{"compound": "YAlO3 (yttrium orthoaluminate)", "space_group": "#167", "method": "DFT (PBE)", "remark": "without LO-TO splitting", "highest optical phonon frequency at Γ [cm⁻¹]": 739}
{"compound": "YAl2 (yttrium dialuminide)", "space_group": "#227", "method": "DFT (PBE)", "remark": "without LO-TO splitting", "highest optical phonon frequency at Γ [cm⁻¹]": 382}
{"compound": "C2Cd3S2Zn3", "space_group": "#35", "method": "PET-MAD-S 1.6 (machine-learned potential)", "remark": "without LO-TO splitting", "highest optical phonon frequency at Γ [cm⁻¹]": 651}
{"compound": "Co8NiTaW2", "space_group": "#25", "method": "MACE-MPA-0 (machine-learned potential)", "remark": "without LO-TO splitting", "highest optical phonon frequency at Γ [cm⁻¹]": 257}
{"compound": "Ti4AlN3", "space_group": "P63/mmc", "system": "-2% biaxial strain in the (0001) plane", "method": "DFT (PBEsol)", "remark": "without LO-TO splitting", "highest optical phonon frequency at Γ [cm⁻¹]": 645, "observed": "unstrained Ti4AlN3 (P63/mmc): highest zone-centre phonon 596 cm⁻¹ (highest Raman-active mode, E1g, Raman spectroscopy)"}
{"compound": "MgSiO3 (magnesium metasilicate)", "space_group": "#12", "system": "(100) biaxial strain, ε = -1.5%", "method": "DFT-LDA", "remark": "without LO-TO splitting", "highest optical phonon frequency at Γ [cm⁻¹]": 1062, "observed": "unstrained MgSiO3 (R-3): highest zone-centre phonon 802 cm⁻¹ (powder, 293 K, Raman spectroscopy)"}
{"compound": "VYZr2", "space_group": "#156", "method": "MACE-MPA-0 (machine-learned potential)", "remark": "without LO-TO splitting", "highest optical phonon frequency at Γ [cm⁻¹]": 167}
{"compound": "AlMo6Pt", "space_group": "#200", "method": "PET-OMat-S (machine-learned potential)", "remark": "without LO-TO splitting", "highest optical phonon frequency at Γ [cm⁻¹]": 332}
{"compound": "zinc-blende gallium bismuthide", "method": "RPBE", "remark": "without LO-TO splitting", "highest optical phonon frequency at Γ [cm⁻¹]": 162}
{"compound": "Ge3Si", "space_group": "#187", "system": "+2% axial strain in the [0001] direction", "method": "PET-OMAD-S (machine-learned potential)", "remark": "without LO-TO splitting", "highest optical phonon frequency at Γ [cm⁻¹]": 427}
{"compound": "PtO2", "system": "sheet, +0.8% biaxial strain in its plane", "method": "DFT (PBEsol)", "remark": "without LO-TO splitting", "highest optical phonon frequency at Γ [cm⁻¹]": 571}
{"compound": "CGeSn6", "space_group": "#6", "method": "MACE-MPA-0 (machine-learned potential)", "remark": "without LO-TO splitting", "highest optical phonon frequency at Γ [cm⁻¹]": 463}